We ran WC on a 2D slab of VHf2Se6 (isotropic in-plane strain of +2.4%) and found that its work function Φ is 5.55 eV.

When rutile-type ZrO2 (P42/mnm) is calculated with PBEsol, the volume is 12.7 A^3/atom. In experiments on ZrO2 (P21/c), the volume is 11.72 Å³/atom (diffraction).

When fluorite-type CoSi2 (Fm-3m) ((111)-plane biaxial strain: -1.5%) is calculated with SevenNet-l3i5 (machine-learned potential), the total energy per atom referenced to zero strain is 4.112 meV atom⁻¹ and the half-trace of the in-plane stress tensor (compression negative) is -3.335 GPa.

We ran SevenNet-l3i5 (machine-learned potential) on PtNi3GeSi3 (Pm) and found that its lowest zone-center optical phonon frequency (negative if imaginary) is 96.57 1/cm.

We ran PET-OMat-S+D3(BJ) (machine-learned potential) on trigonal AlGaN2 (P3m1) and found that its formation energy from the elements is -1.08 eV/atom.

When trigonal Zn2CdMgS4 (P3m1) is calculated with revPBE+D3(BJ) (remark: doubtful: it includes the strain energy of another functional's geometry), the formation energy from the elements is -0.98 eV/atom.

When CuZn (R-3m) is calculated with PBE+D3(BJ), the DOS within ~0.2 eV of EF is 0.273 states/eV per atom and the mean magnitude of the group velocity on the Fermi surface is 11.50 10⁵ m/s.

When orthorhombic AlGaNiO4 (Imma) is calculated with PBE+U, the lattice parameter a is 5.802 Å, the length of lattice vector b is 6.026 Å and the unit cell dimension c is 8.197 Å.

We ran PBE on 10H-SiC (P3m1) (ε_[1-100] = +2.4%, uniaxial) and found that its hole effective mass (harmonic mean over directions) is 0.661 m₀, its total energy per atom referenced to zero strain is 8.408 meV atom⁻¹ and its tension-positive uniaxial stress is 10.69 GPa. When unstrained SiC (phase not stated) is measured, the hole mass is 1 m_e (mean value).

When trigonal ZnCd2MgO4 (P3m1) ((0001)-plane biaxial strain: -4.5%) is calculated with PBEsol, the lattice parameter a is 3.243 Å, the unit cell dimension c is 11.67 Å, the ρ_calc is 5.912 g/cc, the ⟨dNN⟩ is 2.022 Å, the shortest bond length from O to its first coordination sphere is 1.922 Å and the maximum distance from O to its first-shell neighbors is 2.174 Å.

We ran PBEsol on MgHg2S2Se (P3m1) and found that its formation energy from the elements is -0.56 eV/atom.

When hexagonal MoWTe4 (P-6m2) is calculated with r2SCAN+rVV10, the volume is 25.8 A^3/atom.